Calculated properties

When Co₃Mg₇O₉ (P4/mmm) is calculated with r2SCAN, the volume is 9.4 Å³ per atom.
When CIn₂Li₂Ni₄ (P4/mmm) is calculated with r2SCAN, the volume is 13.2 Å³ per atom.
When AuPd₂SrZn₂ (Imma) is calculated with r2SCAN, the volume is 18.7 Å³ per atom.
When Lu₄O₉Sr₃ (C2/m) is calculated with HSE06, the volume is 14.6 Å³ per atom.
We ran r2SCAN on EuKO₆Si₂ (P4/mmm) and found that its volume is 9.5 Å³ per atom.
We ran r2SCAN+rVV10 on CsNaSe₃ (Cmc2₁) (spin-restricted) and found that its volume is 31.1 Å³ per atom.
When spinel Lu₂MgSe₄ is calculated with r2SCAN, the volume is 26.8 Å³ per atom.
We ran r2SCAN on AsFeTi (Pnma) (spin-restricted) and found that its volume is 13.3 Å³ per atom.
When rubidium ferrite (Pnma) is calculated with PBE, the volume is 17.7 Å³ per atom. Measurements on RbFeO2 (Pbca) find a volume of 16.86 Å³/atom (298 K, diffraction).
When lithium aluminum sulfate (C2/m) is calculated with r2SCAN, the volume is 10.8 Å³ per atom.
We ran r2SCAN on FePW (Pnma) and found that its volume is 11.9 Å³ per atom.
We ran r2SCAN on Cs₂LiO₄V (I4̄) and found that its volume is 18.0 Å³ per atom. When Cs2LiO4V (Cmc21) is measured, the volume is 19.02 Å³/atom (diffraction).
We ran PBE on calcium hafnate (R3̄) and found that its volume is 13.8 Å³ per atom.
We ran r2SCAN on SiTcV₂ (Ama2) and found that its volume is 12.9 Å³ per atom.
When Cu2V2F15 (P-1) is calculated with r2SCAN+U, the volume is 13.1 Å³ per atom.
When HfGeO4 (I41/amd) is calculated with PBE, the volume is 12.0 Å³ per atom. Experiment gives HfGeO4 (I41/a) a volume of 10.34 Å³/atom (diffraction).
When CrLi₂O₂ (Immm) is calculated with r2SCAN, the volume is 10.0 Å³ per atom.
When AuCs₅Te₂ (P4/nmm) is calculated with PBE, the volume is 56.3 Å³ per atom.
We ran PBE on Ca₂N₃Ta (Cc) and found that its volume is 13.9 Å³ per atom.
When LaThI4 (Pmma) is calculated with vdW-DF3-opt2, the volume is 37.2 Å³ per atom.
We ran r2SCAN on rubidium permanganate (Pnma) and found that its volume is 17.1 Å³ per atom. In the lab, it shows a volume of 17.42 Å³/atom (diffraction).
We ran PBE on Au₇La₂Sb₃ (P321) and found that its volume is 23.5 Å³ per atom.
When Fe₂NiPt₂ (Imm2) is calculated with r2SCAN, the volume is 13.3 Å³ per atom.
We ran r2SCAN on Fe₆HfP₄ (P6̄m2) and found that its volume is 11.8 Å³ per atom.
We ran r2SCAN on Mn5Fe2Ir9 (I4/mmm) and found that its volume is 13.6 Å³ per atom.
When CsPbRh₃Te₂ (R3̄m) is calculated with r2SCAN, the volume is 31.6 Å³ per atom.
When Lu(OH)₃·H₂O (P1) is calculated with r2SCAN+D4, the volume is 8.4 Å³ per atom.
When CdHfO3 (R-3) is calculated with HSE06, the volume is 13.2 Å³ per atom.
When EuLi₅Pb₂ (P4/mmm) is calculated with r2SCAN, the volume is 21.0 Å³ per atom.
When S₄SiTl₄ (F4̄3m) is calculated with PBE, the volume is 36.5 Å³ per atom.
When As₃Bi₄K₃ (P3̄) is calculated with PBE, the volume is 42.3 Å³ per atom.
We ran r2SCAN+rVV10 on BaCl₃O₃Re (P31c) and found that its volume is 23.4 Å³ per atom.